r²SCAN gives orthorhombic BaCaCdAs2 in Cmc21, no. 36 a unit-cell edge length a of 4.457 Å, a unit-cell parameter b of 17.86 Å and a unit-cell parameter c of 7.157 Å.
SOGGA11 predicts that Br substituting for Se (site 4 of 4) in Pt5SSe4Te5 in P3m1 (1 in 12) (remark: doubtful: it includes the strain energy of another functional's geometry) has a substitution energy of 1.23 eV.
HSEsol predicts that the (11-20) surface of Al4AsSb3 in P3m1 (4.3 Å film) has an ionization potential (IP) of 5.85 eV.
PBEsol gives a (001) film of Y6Ru5Ag (about 7 Å thick ({110} on the underlying cubic axes), with Os for the outermost Ru) a mean nearest-neighbor separation of 2.872 Å, a vertical height h between the lowest and highest atoms of 5.065 Å and a nearest-neighbor distance between a substituted site and the rest of the film of 2.793 Å.
HSE06 gives monoclinic La6SbBi2As3 in C2, no. 5 an electronic DOS in a window of about ±0.4 eV centered on the Fermi energy of 0.109 states/eV per atom.
r²SCAN+SOC gives P substituting for S (site 2 of 3) in MgHf4S8 in C2/m (1 in 16) an electronic DOS in a window of about ±0.4 eV centered on the Fermi energy of 0.315 states/eV per atom.
When LaRh2 (Fd-3m) is measured, the volume is 18.49 Å³/atom (diffraction). MACE-MPA-0 (machine-learned potential) predicts that hexagonal LaRh2 in P63/mmc, no. 194 has a cell volume per atom of 19.2 Å^3/atom.
PBEsol predicts that Si-site Pd (PdSi) in Heusler MnCo2Si in Fm-3m, no. 225 (1 in 8) has an electronic DOS in a window of about ±0.4 eV centered on the Fermi energy of 0.531 states/eV per atom, a spin polarization around the Fermi energy of 48.13 %, a total spin moment per cell of 36.21 Bohr magnetons and a highest spin moment of any atom of 2.898 Bohr magnetons.